{"compound": "BiInO3 (bismuth indate)", "space_group": "Pcca", "method": "HSE06 hybrid DFT", "formation energy per atom [eV atom⁻¹]": -1.31}
{"compound": "K2C2O4", "space_group": "Pbam", "method": "r2SCAN meta-GGA", "formation energy per atom [eV atom⁻¹]": -1.68, "measured": "formation enthalpy -1347 kJ/mol (powder, 298.15 K, solution calorimetry)"}